According to GGA-PBEsol, NiAs-type RhBi has an atomic volume of 21 A^3/atom. Measurements on RhBi (P63/mmc) find a volume of 20.55 Å³/atom (diffraction).

At the r2SCAN meta-GGA level, Zn2SnGeO6 (space group R3) (-1.5% biaxial strain in the (0001) plane) (remark: doubtful: it includes the strain energy of another functional's geometry) shows a strain energy Es of -5.207 meV per atom.